Computed values

HSE run on rhombohedral NiO (#166), +1.5% axial strain along [1-100] at fixed cross-section finished: maximum atom-resolved spin moment = 1.671 μ_B [expt.: unstrained NiO (rhombohedral, R-3m): ordered moment = 2 μB (for Ni, neutron diffraction)]
N12 run on K2H4CoTe2O10 (P-1) finished: maximum atom-resolved spin moment = 0.825 μ_B
DFT-LDA run on Sr4CrFeO6 (C2/m), +0.8% uniaxial strain along [001] finished: maximum atom-resolved spin moment = 3.305 μ_B
r²SCAN run on orthorhombic Ag2FeSnS4 (#42), +2% equibiaxial strain in (001) finished: maximum atom-resolved spin moment = 3.311 μ_B
DFT-LDA run on cubic CsRbCdNiF6 (#216), antiferromagnetic order between adjacent (001) planes finished: maximum atom-resolved spin moment = 1.633 μ_B
LDA+U+SOC run on Pb2Nd2ZnW2O12 (R-3) finished: maximum atom-resolved spin moment = 2.778 μ_B, largest orbital moment magnitude on any atom = 4.317 μ_B
GGA-PBEsol run on cubic BaSrYFeO6 (#216) finished: maximum atom-resolved spin moment = 2.294 μ_B
HSE run on monoclinic MgV2P2O10 (#12), under uniaxial strain of +2% in the [010] direction finished: maximum atom-resolved spin moment = 1.048 μ_B, energy difference ΔE with respect to the unstrained lattice = 3.503 meV/atom, σ_uniaxial (tensile > 0) = 4.972 GPa
HSE run on cubic K2NaUCl6 (#225) finished: maximum atom-resolved spin moment = 2.667 μ_B
PBEsol+U+SOC run on rhombohedral Mg2LaNi9 (#166) (remark: doubtful) finished: maximum atom-resolved spin moment = 0.239 μ_B
MS0 run on CaV3O8 (C2/m) finished: maximum atom-resolved spin moment = 0.920 μ_B
PBEsol+SOC run on orthorhombic MgMn2SSe2 (#44) (remark: not the ground state) finished: maximum atom-resolved spin moment = 4.349 μ_B, largest orbital moment magnitude on any atom = 0.009 μ_B
HSE run on rhombohedral NaRhF6 (#148) finished: maximum atom-resolved spin moment = 1.364 μ_B
HSE run on cubic Mn6FeInO2 (#225), -2.4% equibiaxial strain in (001) finished: maximum atom-resolved spin moment = 4.098 μ_B
HISS run on Cs2FeSe2 (Ibam) finished: maximum atom-resolved spin moment = 3.674 μ_B
PBEsol+U+SOC run on tetragonal BeMnO2 (#122) (remark: not the ground state) finished: maximum atom-resolved spin moment = 4.548 μ_B, largest orbital moment magnitude on any atom = 0.000 μ_B
GGA-PBEsol run on tetragonal Fe4CoNi3 (#99) finished: maximum atom-resolved spin moment = 2.450 μ_B
r²SCAN run on SrMnSb2 (P4/nmm), -0.75% biaxial strain in the (001) plane finished: maximum atom-resolved spin moment = 4.246 μ_B, energy difference ΔE with respect to the unstrained lattice = 1.111 meV/atom, average of the two in-plane principal stresses (tension taken as positive) = -0.844 GPa [expt.: unstrained SrMnSb2 (orthorhombic Pnma): ordered moment = 3.8 μB (for Mn, neutron diffraction)]
N12 run on monoclinic C16H24I4CuN2 (#5) finished: maximum atom-resolved spin moment = 0.282 μ_B
PBEsol+U run on tetragonal GdAuOSe (#129) finished: maximum atom-resolved spin moment = 6.853 μ_B
optB88-vdW run on monoclinic MoPO5 (#15), under 4 GPa finished: maximum atom-resolved spin moment = 0.746 μ_B
HSE12s run on SiMnSe4 (C2/m), -1% biaxial strain in the (100) plane finished: maximum atom-resolved spin moment = 3.978 μ_B
DFT-LDA run on C12H11Cl3CoN6 (P-1), at 0.5 GPa finished: maximum atom-resolved spin moment = 2.470 μ_B
MGGAC run on monoclinic Ca2IrInO6 (#12) finished: maximum atom-resolved spin moment = 1.214 μ_B
GGA-PBEsol run on monoclinic LaV2O6 (#12) finished: maximum atom-resolved spin moment = 0.495 μ_B
HSE run on cubic Mo4MnGaSe8 (#216) finished: maximum atom-resolved spin moment = 3.866 μ_B
HSE run on monoclinic KRuO3 (#14), +0.5% equibiaxial strain in (001) finished: maximum atom-resolved spin moment = 0.493 μ_B
GAM run on FeGa (Pm-3m) finished: maximum atom-resolved spin moment = 2.382 μ_B
DFT-LDA run on trigonal Pt2Re2Se5Te3 (#156) (remark: doubtful) finished: maximum atom-resolved spin moment = 0.001 μ_B
rev-vdW-DF2 run on T-phase BiFeO3, under uniaxial strain of +1.5% in the [100] direction finished: maximum atom-resolved spin moment = 3.664 μ_B, energy difference ΔE with respect to the unstrained lattice = 1.203 meV/atom, σ_uniaxial (tensile > 0) = 2.082 GPa [expt.: unstrained BiFeO3 (perovskite, R3c): ordered moment = 3.7 μB (for Fe, neutron diffraction)]
HLE17 run on trigonal Ba2MnO3 (#164), under 8 GPa finished: maximum atom-resolved spin moment = 4.616 μ_B
vdW-DF-C09 run on BaLa2MnS5 (I4/mcm), spins ferromagnetic finished: maximum atom-resolved spin moment = 4.205 μ_B [expt.: BaLa2MnS5 (I4/mcm): ordered moment = 4.21 μB (for Mn, 7 K, powder neutron diffraction)]